First-principles data

compound, symmetry, case, functional, remark, top optical phonon [cm⁻¹], experimental value
francium cesium lead fluoride FrCsPb2F6, "Fm-3m, #225", -2.4% biaxial strain in the (111) plane, PET-MAD-S 1.6 (machine-learned potential), without LO-TO splitting, 463, -
Cd2SiS4, I-42m, "+3% uniaxial strain along [100], other dimensions held", r2SCAN, without LO-TO splitting, 522, -
Hg2Cd4Se4TeS, "Cm, #8", -, PET-MAD-S 1.6 (machine-learned potential), without LO-TO splitting, 250, -
CIN, "R3m, #160", at 2 GPa, r2SCAN+D3(BJ), without LO-TO splitting, 2223, "CIN (R3m) at ambient pressure: highest zone-centre phonon = 2172 cm⁻¹ (78 K, Raman)"
cadmium mercury sulfide CdHgS2, "I-42d, #122", +1.5% biaxial strain in the (100) plane, HSE06, without LO-TO splitting, 282, -
strontium ruthenium arsenide SrRu2As2, "I4/mmm, #139", -, r2SCAN, without LO-TO splitting, 279, -
Rh3Pd3Zn3InGa2, Cmm2, -, MACE-MPA-0 (machine-learned potential), without LO-TO splitting, 213, -
niobium indium gallium carbide Nb4InGaC2, "P-6m2, #187", -, MACE-MPA-0 (machine-learned potential), without LO-TO splitting, 512, -